K2MgB4N4H20 (I41/a): calculated and measured properties

Volume: experiment: 10.09 Å³/atom (298 K, diffraction) | calculated: DFT (r2SCAN) 9.83 Å³/atom